Simulation summary

Calculations on Ge2 Si2 Ta1 Ti1 (C2) with PET-OMat-S (machine-learned potential) yield a shear modulus (Hill average) of 99.55 GPa, a Young's modulus (Hill average) of 243.1 GPa, a Poisson's ratio (Hill average) of 0.221, a longitudinal speed of sound in a polycrystal of 5.991 km/s, a transverse speed of sound in a polycrystal of 3.586 km/s and an elastic Debye temperature of 475.0 K. Calculations on C2 N6 Nb4 Ta3 V1 (Cm) with MACE-MPA-0 (machine-learned potential) yield a shear modulus (Hill average) of 124.9 GPa, a Young's modulus (Hill average) of 333.0 GPa, a highest zone-centre vibration of the computed cell of 570.1 cm⁻¹, an energy of mixing from Ta3Nb4VN8 and Ta3Nb4VC8 in the Cm structure of 24.12 meV/atom, a Poisson's ratio (Hill average) of 0.333 and a longitudinal speed of sound in a polycrystal of 6.972 km/s. Calculations on Mg4S3Te (Pm) with MACE-MPA-0 (machine-learned potential) yield a shear modulus (Hill average) of 16.43 GPa, a Young's modulus (Hill average) of 44.16 GPa, a highest zone-centre vibration of the computed cell of 349.5 cm⁻¹, a Poisson's ratio (Hill average) of 0.344, a longitudinal speed of sound in a polycrystal of 5.175 km/s and a transverse speed of sound in a polycrystal of 2.523 km/s. Calculations on Bi1 Br6 Sb1 (C2) with PET-MAD-S 1.6+D3(BJ) (machine-learned potential) yield a shear modulus (Hill average) of 7.07 GPa, a Young's modulus (Hill average) of 17.93 GPa and a Poisson's ratio (Hill average) of 0.268. With PET-MAD-S 1.6+D3(BJ) (machine-learned potential), we obtain for Bi1 Sb1 Se3 (R3m) a shear modulus (Hill average) of 20.79 GPa, a Young's modulus (Hill average) of 52.40 GPa, an elastic constant C11 of 75.50 GPa, an elastic constant C12 of 22.33 GPa, an elastic constant C13 of 23.23 GPa and an elastic constant C33 of 46.93 GPa. With PET-OMat-S (machine-learned potential), we obtain for AlVC2 (P63mc) a shear modulus (Hill average) of 60.90 GPa, a Young's modulus (Hill average) of 161.7 GPa, an elastic constant C11 of 274.0 GPa, an elastic constant C12 of 159.8 GPa, an elastic constant C13 of 108.7 GPa and an elastic constant C33 of 173.5 GPa. With Stillinger-Weber (force field), we obtain for CdHg3Se2Te2 (Cmm2) a shear modulus (Hill average) of 17.95 GPa, a Young's modulus (Hill average) of 47.73 GPa, a Poisson's ratio (Hill average) of 0.329, a longitudinal speed of sound in a polycrystal of 3.048 km/s, a transverse speed of sound in a polycrystal of 1.538 km/s and an elastic Debye temperature of 163.7 K. With PET-OMat-S (machine-learned potential), we obtain for Co1 Ge2 Mo1 (P21) a shear modulus (Hill average) of 67.89 GPa, a Young's modulus (Hill average) of 178.1 GPa, a Poisson's ratio (Hill average) of 0.312, a longitudinal speed of sound in a polycrystal of 5.346 km/s, a transverse speed of sound in a polycrystal of 2.796 km/s and an elastic Debye temperature of 383.2 K. With PET-OMat-S (machine-learned potential), we obtain for Au1 K5 Sb2 (R-3m) a shear modulus (Hill average) of 6.76 GPa, a Young's modulus (Hill average) of 17.72 GPa, an elastic constant C11 of 29.25 GPa, an elastic constant C12 of 13.34 GPa, an elastic constant C13 of 4.17 GPa and an elastic constant C33 of 38.68 GPa. Experimentally, GaAs (F-43m) has a shear modulus of 47 GPa (polycrystal, 298 K), a Young's modulus of 119 GPa (single crystal), a C11 of 118.8 GPa (zinc blende), a C12 of 53 GPa, a C44 of 60 GPa (zincblende, 298 K) and a Poisson's ratio of 0.24. With PET-OMAD-S (machine-learned potential), we obtain for zinc-blende GaAs (F-43m) a shear modulus (Hill average) of 37.50 GPa, a Young's modulus (Hill average) of 94.01 GPa, an elastic constant C11 of 96.94 GPa, an elastic constant C12 of 46.80 GPa, an elastic constant C44 of 49.13 GPa and a Poisson's ratio (Hill average) of 0.253. Calculations on Al3 In1 O6 (R3) with GGA-PBE yield a shear modulus (Hill average) of 108.9 GPa, a Young's modulus (Hill average) of 276.6 GPa, an elastic constant C11 of 385.5 GPa and an elastic constant C12 of 150.6 GPa. Calculations on Ge1 Mg1 N2 (P3m1) with GGA-PBEsol yield a shear modulus (Hill average) of 70.87 GPa, a Young's modulus (Hill average) of 182.0 GPa, an elastic constant C11 of 253.9 GPa, an elastic constant C12 of 99.97 GPa, an elastic constant C13 of 69.88 GPa and an elastic constant C33 of 275.0 GPa. With MACE-MPA-0 (machine-learned potential), we obtain for Al3 Ni2 Pd1 Y3 (P-6) a shear modulus (Hill average) of 36.81 GPa, a Young's modulus (Hill average) of 95.55 GPa, a highest zone-centre vibration of the computed cell of 262.3 cm⁻¹, an energy of mixing from YPdAl and YNiAl in the P-62m structure of -2.644 meV/atom, a Poisson's ratio (Hill average) of 0.298 and a longitudinal speed of sound in a polycrystal of 4.818 km/s. With PET-OMat-S+D3(BJ) (machine-learned potential), we obtain for Ga2 In1 Se3 (Cm) a shear modulus (Hill average) of 17.19 GPa, a Young's modulus (Hill average) of 43.15 GPa and a Poisson's ratio (Hill average) of 0.255. With GFN1-xTB (tight binding), we obtain for Ge6 Pb1 Si4 Sn1 (C222) a shear modulus (Hill average) of 29.94 GPa, a Young's modulus (Hill average) of 78.49 GPa and a highest zone-centre vibration of the computed cell of 320.8 cm⁻¹. Calculations on Pt1 S4 Sn1 (P2/m) with PET-OMAD-S+D3(BJ) (machine-learned potential) yield a shear modulus (Hill average) of 35.82 GPa, a Young's modulus (Hill average) of 89.60 GPa and a Poisson's ratio (Hill average) of 0.251. With PET-MAD-S 1.6+D3(BJ) (machine-learned potential), we obtain for Hg4 Se1 Te3 (P-43m) a shear modulus (Hill average) of 10.99 GPa, a Young's modulus (Hill average) of 30.35 GPa, an elastic constant C11 of 49.12 GPa, an elastic constant C12 of 38.97 GPa, an elastic constant C44 of 18.32 GPa and a Poisson's ratio (Hill average) of 0.381. Experimentally, GaP (F-43m) has a shear modulus of 58 GPa (zincblende, isotropic polycrystal average), a Young's modulus of 140 GPa, a C11 of 143.9 GPa (zinc blende), a C12 of 62.03 GPa (zinc blende, 300 K), a C44 of 71.43 GPa and a Poisson's ratio of 0.31 (single crystal). Calculations on zinc-blende GaP with GFN1-xTB (tight binding) yield a shear modulus (Hill average) of 38.45 GPa, a Young's modulus (Hill average) of 97.35 GPa, an elastic constant C11 of 105.4 GPa, an elastic constant C12 of 51.16 GPa, an elastic constant C44 of 48.57 GPa and a Poisson's ratio (Hill average) of 0.266. Calculations on Ge2 Pb1 Si20 Sn1 (P1) with GFN1-xTB (tight binding) yield a shear modulus (Hill average) of 38.86 GPa, a Young's modulus (Hill average) of 99.63 GPa, a highest zone-centre vibration of the computed cell of 456.8 cm⁻¹, an energy of mixing from SnGeSi10 and PbGeSi10 in the Cm structure of 0.604 meV/atom, a Poisson's ratio (Hill average) of 0.282 and a longitudinal speed of sound in a polycrystal of 6.447 km/s. Calculations on Hg2 Mg2 S1 Se2 Te1 (Pm) with PET-OMat-S (machine-learned potential) yield a shear modulus (Hill average) of 14.31 GPa, a Young's modulus (Hill average) of 38.51 GPa and a highest zone-centre vibration of the computed cell of 285.2 cm⁻¹. With GFN1-xTB (tight binding), we obtain for Ge2 Si1 Sn1 (P-4m2) a shear modulus (Hill average) of 26.91 GPa, a Young's modulus (Hill average) of 71.84 GPa and an energy of mixing from SiGe and SnGe in the F-43m structure of -32.00 meV/atom. Calculations on Cd6 S2 Se1 Te3 (P31m) with GGA-PBEsol yield a shear modulus (Hill average) of 14.16 GPa, a Young's modulus (Hill average) of 38.61 GPa, a highest zone-centre vibration of the computed cell of 262.5 cm⁻¹, an energy of mixing from Cd2STe and Cd2SeTe in the P3m1 structure of -1.098 meV/atom, a Poisson's ratio (Hill average) of 0.364 and a longitudinal speed of sound in a polycrystal of 3.446 km/s. Calculations on Al1 Cd2 Ga1 S14 Y6 (P3) with PET-MAD-S 1.6 (machine-learned potential) yield a shear modulus (Hill average) of 34.11 GPa, a Young's modulus (Hill average) of 85.36 GPa, a highest zone-centre vibration of the computed cell of 462.6 cm⁻¹, an energy of mixing from Y3CdAlS7 and Y3CdGaS7 in the P63 structure of -0.025 meV/atom, a Poisson's ratio (Hill average) of 0.251 and a longitudinal speed of sound in a polycrystal of 4.928 km/s. With Stillinger-Weber (force field), we obtain for Cd3 S1 Se1 Te1 (Cm) a shear modulus (Hill average) of 28.40 GPa, a Young's modulus (Hill average) of 71.87 GPa, a highest zone-centre vibration of the computed cell of 354.3 cm⁻¹, an energy of mixing from Cd3S2Se and Cd3Te2Se in the Cm structure of 13.57 meV/atom, a Poisson's ratio (Hill average) of 0.265 and a longitudinal speed of sound in a polycrystal of 3.996 km/s. Calculations on Pt2Pd2GeSi3 (Pm) with PET-OMAD-S (machine-learned potential) yield a shear modulus (Hill average) of 61.33 GPa, a Young's modulus (Hill average) of 163.9 GPa and a Poisson's ratio (Hill average) of 0.336. Calculations on Cd1 Co1 O2 (R-3m) with PET-OMat-S (machine-learned potential) yield a shear modulus (Hill average) of 48.74 GPa, a Young's modulus (Hill average) of 131.0 GPa, an elastic constant C11 of 205.6 GPa, an elastic constant C12 of 113.7 GPa, an elastic constant C13 of 102.9 GPa and an elastic constant C33 of 210.4 GPa. With Stillinger-Weber (force field), we obtain for S1 Se1 Te10 Zn12 (P1) a shear modulus (Hill average) of 24.61 GPa, a Young's modulus (Hill average) of 65.36 GPa, a highest zone-centre vibration of the computed cell of 407.6 cm⁻¹, an energy of mixing from Zn6SeTe5 and Zn6STe5 in the C2 structure of 0.156 meV/atom, a Poisson's ratio (Hill average) of 0.328 and a longitudinal speed of sound in a polycrystal of 4.162 km/s. Calculations on Ag2 Cu1 Sn1 (P21/m) with PET-OMAD-S (machine-learned potential) yield a shear modulus (Hill average) of 27.50 GPa, a Young's modulus (Hill average) of 75.60 GPa, a Poisson's ratio (Hill average) of 0.374, a longitudinal speed of sound in a polycrystal of 3.723 km/s, a transverse speed of sound in a polycrystal of 1.669 km/s and an elastic Debye temperature of 219.1 K. With PET-OMat-S (machine-learned potential), we obtain for Co2 Ge1 Ni1 Si1 (P3m1) a shear modulus (Hill average) of 67.67 GPa, a Young's modulus (Hill average) of 180.9 GPa, an elastic constant C11 of 286.7 GPa, an elastic constant C12 of 185.0 GPa, an elastic constant C13 of 95.26 GPa and an elastic constant C33 of 335.5 GPa. With PET-OMat-S (machine-learned potential), we obtain for Co2 La1 Ni2 Zn1 (Ama2) a shear modulus (Hill average) of 46.13 GPa, a Young's modulus (Hill average) of 122.3 GPa, a highest zone-centre vibration of the computed cell of 287.0 cm⁻¹, an energy of mixing from LaNi4Zn and LaCo4Zn in the P-6m2 structure of 24.42 meV/atom, a Poisson's ratio (Hill average) of 0.325 and a longitudinal speed of sound in a polycrystal of 4.680 km/s. With PET-MAD-S 1.6 (machine-learned potential), we obtain for Ga1 In3 N4 (P-43m) a shear modulus (Hill average) of 64.88 GPa, a Young's modulus (Hill average) of 170.0 GPa, an energy of mixing from GaN and InN in the F-43m structure of 31.16 meV/atom, a Poisson's ratio (Hill average) of 0.310, a Vickers hardness (empirical estimate) of 9.797 GPa and a longitudinal speed of sound in a polycrystal of 5.906 km/s. With GGA-PBEsol, we obtain for Ge1 N8 Si3 Zr2 (R3m) a shear modulus (Hill average) of 91.55 GPa, a Young's modulus (Hill average) of 240.0 GPa, an elastic constant C11 of 370.3 GPa, an elastic constant C12 of 177.7 GPa, an elastic constant C13 of 133.4 GPa and an elastic constant C33 of 296.6 GPa.